Calculated properties

Within HISS, orthorhombic HfSi (space group Cmcm) (remark: without LO-TO splitting) is found to have a highest-frequency Γ mode without LO–TO splitting of 425 cm^-1. Within MACE-MPA-0 (machine-learned potential), tetragonal Co6TaTi (space group P4/mmm) (remark: without LO-TO splitting) is found to have a highest-frequency Γ mode without LO–TO splitting of 272 cm^-1. CdZn2S2Te (space group Imm2) was studied in DFT-PBEsol (remark: without LO-TO splitting), where its highest-frequency Γ mode without LO–TO splitting equals 291 cm^-1. monoclinic P4V (space group C2/c) (biaxial ε_∥ = -0.8%, (100) plane) was studied in hybrid DFT (HSE06) (remark: without LO-TO splitting), where its highest-frequency Γ mode without LO–TO splitting equals 524 cm^-1. rhombohedral Ge4SSe4Sn (space group R3m) was studied in DFT-PBEsol (remark: doubtful: it relaxed to a cell whose proportions differ from the given one's by over 8%; without LO-TO splitting), where its highest-frequency Γ mode without LO–TO splitting equals 231 cm^-1. trigonal SZn (space group P3m1) (biaxial ε_∥ = +2%, (10-10) plane) was studied in DFT-PBEsol (remark: without LO-TO splitting), where its highest-frequency Γ mode without LO–TO splitting equals 328 cm^-1. When unstrained SZn (F-43m) is measured, the highest zone-centre phonon is 277 cm⁻¹ (Raman scattering at room temperature). Within DFT (r2SCAN), trigonal BaIO6Rh (space group P312) (under +2.25% shear between [11-20] and [0001]) (remark: without LO-TO splitting) is found to have a highest-frequency Γ mode without LO–TO splitting of 668 cm^-1. Within DFT (r2SCAN), hexagonal FeNiP (space group P-62m) (under +1.8% shear between [11-20] and [0001]) (remark: without LO-TO splitting) is found to have a highest-frequency Γ mode without LO–TO splitting of 410 cm^-1. orthorhombic BaCu3O5Sr (space group Amm2) (biaxial ε_∥ = -3%, (001) plane) was studied in DFT (r2SCAN) (remark: without LO-TO splitting), where its highest-frequency Γ mode without LO–TO splitting equals 598 cm^-1. trigonal Au2Pt (space group P-3m1) was studied in DFT-PBEsol (remark: without LO-TO splitting), where its highest-frequency Γ mode without LO–TO splitting equals 152 cm^-1. rhombohedral ordered GeS0.2Te0.8 (space group R3m) was studied in PET-OMat-S (machine-learned potential) (remark: without LO-TO splitting), where its highest-frequency Γ mode without LO–TO splitting equals 273 cm^-1. Within optPBE-vdW, TaNi3Al2 (space group P4/mmm) (remark: without LO-TO splitting) is found to have a highest-frequency Γ mode without LO–TO splitting of 323 cm^-1. Ba3HfZr2O9 (space group P-3m1) (+2.25% shear strain between [0001] and [11-20]) was studied in hybrid DFT (HSE06) (remark: without LO-TO splitting), where its highest-frequency Γ mode without LO–TO splitting equals 798 cm^-1. Within SG4, trigonal Cd3Pd2 (space group P-3m1) (remark: without LO-TO splitting) is found to have a highest-frequency Γ mode without LO–TO splitting of 189 cm^-1. monoclinic AlGaTe3 (space group Cc) (biaxial ε_∥ = +1%, (100) plane) was studied in HSE12s (remark: without LO-TO splitting), where its highest-frequency Γ mode without LO–TO splitting equals 344 cm^-1. Within DFT-PBEsol, γ-CdH2O2 (under biaxial strain of +3% in the (001) plane, other dimensions fixed) (remark: without LO-TO splitting) is found to have a highest-frequency Γ mode without LO–TO splitting of 3641 cm^-1. Measurements on unstrained CdH2O2 (P-3m1) find a highest zone-centre phonon of 3607 cm⁻¹ (powder, infrared absorption).